DFT results

MACE-MPA-0 (machine-learned potential) run on TiSi₂O₆ in C222, #21, P2 ordering, 67% unlike pairs finished: E − E(C222 order, 67% unlike pairs) = 5.704 meV per atom
r2SCAN+D3(BJ) run on Bi₂Sb₂S₃Te₃ in R3m, #160, biaxial ε∥ = +2%, (001) plane finished: average electron effective mass = 0.26 m_e
GGA-PBE run on NbP (niobium monophosphide) in F-43m, #216 finished: electronic density of states near the Fermi level (within about 0.2 eV) = 1.077 states/eV per atom, relative energy vs. the I41md polymorph = 955.0 meV per atom
r²SCAN run on Sn₅GeSi₁₀ in P2, #3, biaxial ε∥ = +1%, (100) plane (remark: doubtful: the gap is so narrow that the bands may be crossed or inverted) finished: calculated lowest direct bandgap = 0.082 eV
GGA-PBEsol run on Ni₄N (tetranickel nitride) in P-43m, #215, biaxial ε∥ = +1%, (001) plane finished: electronic density of states near the Fermi level (within about 0.2 eV) = 0.891 states/eV per atom, strain energy = 0.094 meV per atom, mean in-plane stress σ∥ (positive = tensile) = 0.199 GPa
PBE0@PBE run on Ba2BiTaO6 in R-3, +1.5% biaxial strain in the (10-10) plane finished: calculated electronic band gap = 4.23 eV; vs measured: Ba2BiTaO6 (R-3): band gap = 3.2 eV (film, 40 nm, optical absorption)
GGA-PBEsol run on beta-NaFeO2-type magnesium silicon nitride, under uniaxial strain of +1% in the [100] direction finished: directional harmonic mean hole mass ⟨1/mh*⟩⁻¹ = 1.394 m_e, strain energy = 0.760 meV per atom, σ_uniaxial (tensile > 0) = 2.391 GPa
GGA-PBE run on Ta₂Mo₄CN₅ in P3m1, #156, biaxial ε∥ = +2%, (0001) plane finished: volume = 10.8 Å³ per atom
WC run on HfZrSe₄ in P-4m2, #115 finished: calculated lowest direct bandgap = 0.266 eV
MACE-MPA-0 (machine-learned potential) run on MnPtFe₆ in P4/mmm, #123 finished: C44 = 105.9 GPa, isotropic Poisson ratio (VRH) = 0.326, longitudinal sound speed in the polycrystalline material = 4.468 km/s, polycrystalline transverse sound velocity = 2.273 km/s, Debye temperature derived from elastic moduli = 330.0 K
PET-OMat-S (machine-learned potential) run on La₂NiAlO₆ in P4/mmm, #123 finished: volume = 11.3 Å³ per atom
HSE06@PBE run on WMoS₄, sheet, uniaxially strained in-plane by +6%, normal to a shortest lattice vector, remaining dimensions unchanged finished: calculated lowest direct bandgap = 1.984 eV
GGA-PBEsol run on Al2O3 in R3m finished: volume = 9.1 Å³ per atom; vs measured: Al2O3 (R-3c): volume = 8.49 Å³/atom (diffraction)
PBE+U run on ScNiBO₄ in Pmc2₁, #26 finished: unit-cell parameter a = 3.240 Å, lattice parameter b = 9.562 Å, unit-cell edge length c = 9.414 Å
PBE+D3(BJ) run on ZnSnO2 in P4mm finished: volume = 16.8 Å³ per atom
GGA-PBE run on MoSiC₂ in P-4m2, #115 finished: Debye temperature derived from elastic moduli = 528.3 K
DFT-LDA run on Co3Ni2 in C2/m (remark: doubtful: it includes the strain energy of another functional's geometry) finished: E_f = 0.01 eV/atom
GGA-PBE run on Ag₄I₃Cl in Pm-3m, #221 finished: E_f = -0.31 eV/atom
GW (G0W0 from PBE) run on AlN (aluminium nitride) in F-43m, #216, under uniaxial strain of -2% in the [001] direction finished: calculated electronic band gap = 4.48 eV; vs measured: unstrained AlN (zincblende, F-43m): band gap = 5.4 eV (0 K)
r²SCAN run on MgZnO₂ in Cm, #8 finished: average electron effective mass = 0.30 m_e
WC run on TiVO₄, sheet, uniaxially strained in-plane by +1.5%, normal to a shortest lattice vector, remaining dimensions unchanged finished: magnetization M = 0.17 μB per atom
PET-OMAD-S (machine-learned potential) run on SiGe₇ in Cm, #8, biaxial ε∥ = -1%, (010) plane finished: volume = 22.1 Å³ per atom
GGA-PBEsol run on NiCu₃Al₄ in Pmmm, #47 finished: E_f = -0.32 eV/atom
LDA (VWN) run on HfSeTe, sheet finished: electronic density of states near the Fermi level (within about 0.2 eV) = 0.195 states/eV per atom
r2SCAN+D3(BJ) run on Re₄S₅SeTe₂ in P3m1, #156, 2 GPa finished: electronic density of states near the Fermi level (within about 0.4 eV) = 0.709 states/eV per atom
GGA-PBEsol run on Li₇Mn₄CoO₁₂ in C2, #5, biaxial ε∥ = -1%, (001) plane (remark: not the ground state) finished: magnetization M = 0.56 μB per atom
TPSS run on GeSi₃C₃Sn in P3m1, #156, 9 GPa finished: electronic density of states near the Fermi level (within about 0.2 eV) = 0.176 states/eV per atom
GGA-PBEsol run on LiInO2 in I41/amd, +3.6% biaxial strain in the (100) plane, other dimensions held finished: total (electronic + ionic) dielectric constant = 32.7
GGA-PBEsol run on Ag₆GeCrS₈ in Pm, #6, biaxial ε∥ = +2%, (010) plane finished: volume = 21.3 Å³ per atom
WC run on GeSi₃O₈ in C2/m, #12, biaxial ε∥ = +2%, (100) plane finished: directional harmonic mean hole mass ⟨1/mh*⟩⁻¹ = 1.299 m_e
GGA-PBE run on PdNiSi₂ in P2₁, #4, biaxial ε∥ = -0.5%, (010) plane finished: distance from palladium to the furthest atom in its first coordination sphere = 3.079 Å, relative change in the (010) interplanar spacing = 0.830 %
PET-MAD-S 1.6 (machine-learned potential) run on SiGe₅N₈ in Pm, #6 finished: volume = 12.0 Å³ per atom